Calculated properties

W$_{3}$MoGeSi$_{7}$ [P4mm]; GGA-PBEsol; cell volume per atom: 13.5 Å³/atom
SrAlGaGe$_{2}$ [I-4m2]; HSE; cell volume per atom: 22.4 Å³/atom
Ba2Ga3Si [P6/mmm]; GGA-PBEsol; cell volume per atom: 26.8 Å³/atom
YPtSb [F-43m], -2.25% uniaxial strain along [111]; r²SCAN; cell volume per atom: 23.6 Å³/atom; vs measured: unstrained YPtSb (F-43m): volume = 23.05 Å³/atom (diffraction)
TlPdF$_{3}$ [Pm-3m]; r²SCAN; cell volume per atom: 15.6 Å³/atom
ordered CdSe$_{0.25}$Te$_{0.75}$ [P3m1]; PET-OMat-S (machine-learned potential); cell volume per atom: 34.7 Å³/atom
CsKH$_{2}$S$_{2}$ [Pm], +1% equibiaxial strain in (100); GGA-PBEsol; cell volume per atom: 26.7 Å³/atom
La$_{2}$AgCu [Amm2]; MACE-MPA-0 (machine-learned potential); cell volume per atom: 27.1 Å³/atom
Ba$_{2}$GaTe$_{4}$ [P2$_{1}$/m]; r²SCAN; cell volume per atom: 37.4 Å³/atom
In$_{4}$LaY [F-43m]; r²SCAN+SOC; cell volume per atom: 26.2 Å³/atom
Hf$_{2}$Zr$_{2}$C [P-3m1]; HSE12s; cell volume per atom: 19.4 Å³/atom
L12 Ni$_{3}$Ge, -3% equibiaxial strain in (111); r²SCAN; cell volume per atom: 10.6 Å³/atom